DFT results

crystal; symmetry; system; experiment; method; remark; result
calcium manganese tin oxide (Ca₄Mn₃SnO₁₂); P2₁/c; -; -; r2SCAN+U; -; total magnetic moment per atom 0.5 μ_B/atom
ScRh₆Si₃P; P6̄m2; -; -; r2SCAN; -; total magnetic moment per atom 0.0 μ_B/atom
rock-salt CaO; Fm-3m; -; smallest direct gap 6.88 eV (NaCl type, single crystal, 2 K, direct gap at X point); r2SCAN; -; computed minimum direct energy gap 4.58 eV
scandium zirconium vanadium fluoride (ScZrVF₉); P2/m; -; -; r2SCAN+U; the magnetic order is undecided; total magnetic moment per atom 0.2 μ_B/atom
CsHSO₄; P1; -; -; the Bethe-Salpeter equation (on r2SCAN's bands); -; "Eb^BSE (lowest singlet exciton) 1.585 eV; E(first bright exciton) − E(S1) 676 meV; first bright exciton's total oscillator strength 0.14 per nm³; polarization-maximized oscillator strength of the lowest bright excitonic transition 0.4 per nm³; ΔEST 381.8 meV"
Cs4CdNi3F12; R-3m; -; -; PBE; -; total magnetic moment per atom 0.0 μ_B/atom
BeTi₂O₂(AsO₄)₂; Fdd2; -; -; r2SCAN; -; total magnetic moment per atom 0.0 μ_B/atom
NaZnAs; F-43m; -; -; r2SCAN+rVV10; -; "ρ_calc 4.71 g/cc; energy relative to competing phases 174 meV/atom; atomization energy per atom 2.32 eV atom⁻¹"
manganese chromium hafnium nitride (Mn₂CrHf₂N₅); R3m; -; -; r2SCAN+rVV10; -; atomic volume 11 Å^3/atom
SrCaHf2O6; R3; -; -; PBE0; -; formation energy -3.5 eV atom⁻¹
Li₂SrGeO₄; I4̄2m; -; -; r2SCAN; -; formation energy -2.4 eV atom⁻¹
silver aluminum telluride (AgAlTe₂); P4₁2₁2; -; AgAlTe2 (I-42d): band gap 2.3 eV; HSE06; -; computed bandgap 2.0 eV
LiFeTcI6; C2; -; -; r2SCAN; -; computed minimum direct energy gap 0.71 eV
rubidium lithium uranium oxide (Rb₂Li₄UO₆); P1; non-spin-polarized; -; r2SCAN; -; atomic volume 14 Å^3/atom
dysprosium cobalt technetium oxide (Dy₂CoTcO₆); P2₁/c; -; -; HSE06; -; formation energy -2.6 eV atom⁻¹
NaBa2TcH6; Fm-3m; -; -; r2SCAN; -; formation energy -0.5 eV atom⁻¹